Computed values

(100)-oriented La₂AgSn₂ surface (space group No. 127), 11.4 Å film | PBEsol | electronic DOS in a window of about ±0.2 eV centered on the Fermi energy: 0.834 states/eV per atom
TiMo₃S₂Te₆ (space group No. 156), neutral Mo-on-Te antisite (site 4 of 6), 36-atom cell | r2SCAN+rVV10 | mean outward NN displacement Δr around the defect: -0.110 Å | maximum atomic displacement in the host lattice: 0.110 Å
Ti5WRu4 (space group P4/mmm) | r²SCAN | unit-cell edge length a: 3.072 Å | lattice parameter c: 15.60 Å
Y₆C₂N (space group No. 12) | PET-MAD-S 1.6 (machine-learned potential) | heat of formation: -0.8 eV per atom
CuNO3 (space group R-3c) | r²SCAN | median optical transition energy E_med: 1.433 eV
Mg₃Y₂Au₄, (101̄0) thin film, about 8 Å thick (on the ordered crystal's own axes) | r²SCAN | electronic DOS in a window of about ±0.2 eV centered on the Fermi energy: 0.483 states/eV per atom
PtN₂ (space group No. 205) | mBEEF | computed widest gap in the density of states around E_F: 1.653 eV | computed energy of the lowest unoccupied state relative to the highest occupied state: 1.653 eV
Ta₆Mo₅Co (space group No. 71) | mTASK | electronic DOS in a window of about ±0.4 eV centered on the Fermi energy: 0.540 states/eV per atom
RhIr₂Te₆ (space group No. 12) | HSE06 (remark: doubtful: it includes the strain energy of another functional's geometry) | heat of formation: -0.5 eV per atom
(112̄0)-oriented ε-In₂S₃ surface, 6.6 Å film | PBEsol+D3(BJ) | computed band gap E_g: 0.8 eV; vs measured: bulk In2S3 (beta, tetragonal, I41/amd): band gap = 2.0 eV (single crystal, optical absorption)
Hf₄ZrS₉Te (space group No. 156), neutral vacancy on the S sublattice (site 5 of 9), 45-atom cell, from the pure elements | rVV10 | ΔE_f: 4.1 eV
Mg₅Rh₆Cu (space group No. 12) | HSE06 | electronic DOS in a window of about ±0.4 eV centered on the Fermi energy: 0.481 states/eV per atom